Computed values

Task: estimate the r²SCAN+rVV10 result for ZnRhSr [P4/nmm].
Answer: shear elastic modulus 20 GPa and Young's modulus E 53 GPa

Task: estimate the r²SCAN result for Al5Co4Li3 [P4/mmm].
Answer: bulk modulus 61 GPa

Q: What does r²SCAN+rVV10 give for NaIn7Sb7 [P-3m1]?
A: The average volume per atom is 34.0 Å³/atom.

Task: estimate the an estimate of Ce³⁺'s light (PBEsol ΔSCF and a learned potential's force constants) result for Ba4SrH4(CN2)3 [P4/mbm].
Answer: estimated Ce³⁺ Stokes shift 0.66 eV and estimated PL linewidth of each Ce(III) doublet component at room temperature 427 meV

Task: estimate the r²SCAN result for InRhNiSc [F-43m].
Answer: average volume per atom 15.9 Å³/atom

Q: What does r²SCAN+rVV10 give for BeZnMgTe3 [Cc]?
A: The average volume per atom is 27.7 Å³/atom.

Task: estimate the r²SCAN result for a (20-23)-oriented surface of TaTiN2 [P-6m2].
Answer: surface energy per unit area 2.73 J m⁻²

Task: estimate the r²SCAN+U result for TiHf2O6 [Pbcn].
Answer: average volume per atom 11.5 Å³/atom

Task: estimate the learned potential, on a structure that it relaxed and DFT didn't result for a (001)-oriented surface of AgReTaTi [P4/nmm].
Answer: adsorption energy of CO predicted by a machine-learned interatomic potential on its own optimized structure, with no DFT optimization -0.44 eV

Task: estimate the r²SCAN result for Zn4B6O12Se [I-43m].
Answer: shear elastic modulus 89 GPa and Young's modulus E 231 GPa

Measurements on Ca2BN2H (Pnma) find a volume of 14.04 Å³/atom (diffraction).
Q: What does r²SCAN give for Ca2BN2H [P2_1/m]?
A: The average volume per atom is 13.0 Å³/atom.

Q: What does r²SCAN give for InLiO2 [C2/m]?
A: The mass density is 5.87 g/cm³, the energy relative to competing phases is 8 meV per atom and the cohesion energy is 4.36 eV per atom.